{"compound": "Co₂NiAl₄", "space_group": "#8", "method": "PBEsol", "magnetic moment per atom [μB/atom]": 0.09}
{"compound": "GaInAsSb", "space_group": "#160", "method": "PBE", "ρ [g/cm3]": 5.258, "mean NN distance [angstrom]": 2.655, "a [angstrom]": 4.386, "unit cell dimension c [angstrom]": 21.68, "average In-site bond length (4 nearest neighbors) [angstrom]": 2.755}
{"compound": "BaSrZrSnO₆", "space_group": "#47", "method": "HSE03", "calculated direct gap Eg,dir [eV]": 5.141}
{"compound": "NbTiCoSi₂", "space_group": "#119", "method": "PET-OMat-S (machine-learned potential)", "second-order elastic constant C44 [GPa]": 49.24, "Poisson's ratio from the Hill-averaged bulk and shear moduli": 0.322, "polycrystalline P-wave velocity [km/s]": 6.685, "aggregate shear-wave velocity VS [km/s]": 3.423, "θD^el [K]": 467.6}
{"compound": "YAlO₃", "space_group": "#62", "lab value": "density 5.35 g/cm³ (perovskite, from unit-cell volume), a = 3.68 Å (perovskite, cubic or pseudocubic cell, on the paper's own axes)", "method": "PBEsol", "ρ [g/cm3]": 5.373, "mean NN distance [angstrom]": 1.970, "a [angstrom]": 5.329, "lattice constant b [angstrom]": 7.364, "unit cell dimension c [angstrom]": 5.163, "shortest interatomic distance involving Al [angstrom]": 1.899}
{"compound": "B₂NP", "space_group": "#156", "method": "LDA", "lowest Γ-point phonon frequency excluding acoustic modes (imaginary reported as negative) [cm-1]": 268.6}
{"compound": "CdMg4O5", "space_group": "I-4m2", "system": "-2.4% biaxial strain in the (001) plane", "method": "B3LYP", "calculated energy gap [eV]": 3.74}
{"compound": "cubic ScN", "lab value": "a = 4.505 Å (NaCl type), density 4.21 g/cm³ (cubic, theoretical (fully dense) density)", "method": "PBEsol", "a [angstrom]": 4.473, "ρ [g/cm3]": 4.377, "mean NN distance [angstrom]": 2.236, "minimum first-shell coordination distance d_min of N [angstrom]": 2.236, "longest N bond length in the first coordination shell [angstrom]": 2.236}
{"compound": "TaNbHf₃Mn", "space_group": "#160", "method": "LDA", "mean density of states in a window of roughly ±0.2 eV centred on EF [states/eV per atom]": 0.865}
{"compound": "AuSn₄", "space_group": "#68", "system": "on the lattice of IrSn4", "method": "PBEsol", "calculated energy gap [eV]": 0.00}
{"compound": "TaCrN2", "space_group": "P-6", "method": "PET-OMat-S (machine-learned potential)", "E_f [eV/atom]": -0.71}
{"compound": "Sc5AlN6", "space_group": "C2/m", "system": "-1% biaxial strain in the (001) plane", "method": "PBE", "a [angstrom]": 13.62, "lattice constant b [angstrom]": 3.121, "unit cell dimension c [angstrom]": 6.319, "ρ [g/cm3]": 4.262, "mean NN distance [angstrom]": 2.176, "minimum first-shell coordination distance d_min of N [angstrom]": 2.149}
{"compound": "WMoSSe3", "space_group": "P3m1", "method": "HSE06", "calculated energy gap [eV]": 1.27}
{"compound": "GaGe₃", "space_group": "#225", "method": "revPBE", "remark": "doubtful: it includes the strain energy of another functional's geometry", "E_f [eV/atom]": 0.28}
{"compound": "GaAlO3", "space_group": "Pm-3m", "method": "LDA", "E_f [eV/atom]": -1.94}
{"compound": "RuBr₃", "space_group": "#193", "system": "-2.4% biaxial strain in the (0001) plane", "method": "r²SCAN+rVV10", "mean density of states in a window of roughly ±0.2 eV centred on EF [states/eV per atom]": 0.689}
{"compound": "Bi₂TeI", "space_group": "#166", "system": "-3.6% biaxial strain in the (0001) plane", "lab value": "unstrained Bi2TeI (R-3m): a = 4.38 Å (XRD)", "method": "PBE+D3(BJ)", "a [angstrom]": 4.237, "unit cell dimension c [angstrom]": 54.91, "ρ [g/cm3]": 7.849, "mean NN distance [angstrom]": 3.080, "minimum first-shell coordination distance d_min of Bi [angstrom]": 3.011, "longest Bi bond length in the first coordination shell [angstrom]": 3.258}
{"compound": "Ti₃IrSi₄", "space_group": "#6", "system": "-1% biaxial strain in the (001) plane", "method": "r2SCAN", "average volume per atom [Å³ per atom]": 14.3}
{"compound": "Co₄NbZrSi₄", "space_group": "#12", "method": "PBEsol", "ρ [g/cm3]": 6.901, "mean NN distance [angstrom]": 2.322, "a [angstrom]": 10.29, "lattice constant b [angstrom]": 3.645, "unit cell dimension c [angstrom]": 7.301, "cell angle beta (conventional cell) [degrees]": 110.7}
{"compound": "ZrTa", "space_group": "#164", "method": "PBE", "E_f [eV/atom]": 0.25}
{"compound": "kyanite (Al₂SiO₅)", "system": "at 4.5 GPa", "method": "PBEsol", "hole effective mass (harmonic mean over directions) [m0]": 2.275}
{"compound": "NaRu₃Si₂", "space_group": "#191", "method": "SevenNet-l3i5 (machine-learned potential)", "average volume per atom [Å³ per atom]": 16.3}
{"compound": "L10 VIr", "space_group": "#123", "system": "-0.75% biaxial strain in the (001) plane", "method": "PBEsol", "lowest Γ-point phonon frequency excluding acoustic modes (imaginary reported as negative) [cm-1]": 182.2}
{"compound": "Sc₅InN₆", "space_group": "#10", "system": "+2.4% biaxial strain in the (001) plane", "method": "PBEsol", "average volume per atom [Å³ per atom]": 11.8}